wurtzite CdSe (P63mc) by HSE06 hybrid DFT → calculated electronic band gap 1.31 eV; vs experiment: band gap = 1.74 eV (hexagonal)
Na2Zn (I4/mcm) by DFT (PBEsol) → frequency of the lowest Γ-point optical mode (negative values denote imaginary frequencies) 57.53 cm^-1
γ-Mg2GeO4 by AM05 (remark: doubtful) → harmonic average of the effective mass of holes over crystal directions 0.902 m₀
Heusler TiCu2Al by optB88-vdW → N(E) within ~0.2 eV of EF 0.431 states/eV per atom, Fermi velocity averaged over the Fermi surface 4.929 10⁵ m/s
zinc blende ZnO, external pressure of 6 GPa by DFT (PBEsol) (remark: without LO-TO splitting) → highest phonon wavenumber at q = 0 (without LO–TO splitting) 416 cm^-1; vs experiment: ZnO (P63mc): highest zone-centre phonon = 552 cm⁻¹ (the silent B1 mode, at 10 K, by inelastic neutron scattering, on a single crystal)
PbCl2 (Fm-3m), lattice parameters set to BaCl2 values by rSCAN → calculated direct gap Eg,dir 3.896 eV; vs experiment: unstrained PbCl2 (orthorhombic, Pnma): band gap = 4.88 eV (298 K)
ordered Mg0.5Zn0.5S0.5Se0.5 (P3m1) by PET-OMAD-S (machine-learned potential) → K0 58 GPa
BP (P63/mmc) by PET-OMat-S (machine-learned potential) → E_f 0.81 eV/atom; vs experiment: BP (phase not stated): formation enthalpy = -27.6 kcal/mol (298 K, crystalline, fluorine bomb calorimetry)
perovskite BaSnO3, external pressure of 20 GPa by DFT (PBEsol) (remark: without LO-TO splitting) → highest phonon wavenumber at q = 0 (without LO–TO splitting) 768 cm^-1; vs experiment: BaSnO3 (cubic perovskite, Pm-3m): highest zone-centre phonon = 723 cm⁻¹ (single crystal, LO3 mode, flux-grown, far-IR spectroscopy)
ordered In0.5Ga0.5P (P3m1) by DFT (PBEsol) → lattice parameter a 3.984 Å, lattice parameter c 6.591 Å, theoretical density 4.517 g/cm3, average nearest-neighbor distance 2.405 Å, minimum first-shell distance around Ga 2.357 Å, distance from Ga to its farthest first-shell neighbor 2.415 Å
RuAl (Pm-3m), on the lattice of NiAl by DFT (PBEsol) → K0 359 GPa; vs experiment: unstrained RuAl (Pm-3m): bulk modulus = 208 GPa (polycrystal, experimental column of Table 8)
Ga (Cmce), +1.8% shear strain between [010] and [001] by SevenNet-l3i5 (machine-learned potential) → strain energy per atom 0.226 meV atom⁻¹, shear stress τ 0.195 GPa
ZrVC2 (R-3m) by r2SCAN meta-GGA → N(E) within ~0.2 eV of EF 0.435 states/eV per atom, Fermi velocity averaged over the Fermi surface 4.137 10⁵ m/s, free-carrier plasma energy averaged over all directions 4.561 eV, bare in-plane plasma frequency ωp,ab 4.252 eV, c-axis Drude plasma frequency 5.124 eV, directionally averaged resistivity–mean free path product 11.28 10⁻¹⁶ Ω m²
NiRh3Al4 (Im-3m) by DFT (PBEsol) → N(E) within ~0.4 eV of EF 0.439 states/eV per atom, shear modulus (VRH average) 48.77 GPa, modulus of elasticity (Hill average) 135.4 GPa, highest Γ-point phonon frequency of the simulation cell 358.7 cm^-1, mixing enthalpy with respect to Pm-3m NiAl and Pm-3m RhAl 34.94 meV atom⁻¹, isotropic Poisson ratio (VRH) 0.388
TiRuIrAl (F-43m) by DFT-LDA → volume per atom 13.4 Å^3/atom
LuRu2Si2 (I4/mmm) by DFT (PBEsol) → ρ0λ along c 9.507 10⁻¹⁶ Ω m²
PbMg2N2 (P-3m1), on the lattice of CaMg2N2 by r2SCAN meta-GGA → calculated electronic band gap 0.24 eV
hcp Pb (P6_3/mmc) by r2SCAN meta-GGA → volume per atom 31.1 Å^3/atom; vs experiment: volume = 29.31 Å³/atom (diffraction)
B2 PdCu (Pm-3m), -2.4% biaxial strain in the (001) plane by DFT (PBE) → Fermi velocity averaged over the Fermi surface 3.663 10⁵ m/s, free-carrier plasma energy averaged over all directions 5.632 eV, bare in-plane plasma frequency ωp,ab 5.717 eV, c-axis Drude plasma frequency 5.459 eV, directionally averaged resistivity–mean free path product 9.895 10⁻¹⁶ Ω m², in-plane ρλ product 9.691 10⁻¹⁶ Ω m²
GaAlN2 (P3m1), +2.4% biaxial strain in the (0001) plane by optB88-vdW → calculated electronic band gap 2.40 eV
ordered Mg0.5Zn0.5Se (R-3m) by DFT (PBE) (remark: doubtful) → harmonic average of the effective mass of holes over crystal directions 0.557 m₀
HfNiGe (F-43m) by PET-OMat-S (machine-learned potential) → E_f -0.74 eV/atom
CuAl (P-6m2) by DFT (PBEsol) → E_f -0.13 eV/atom; vs experiment: CuAl (C2/m): formation enthalpy = -9.5 kcal/mol (298 K)
WMoN (I4_1md) by optB88-vdW → E_f -0.31 eV/atom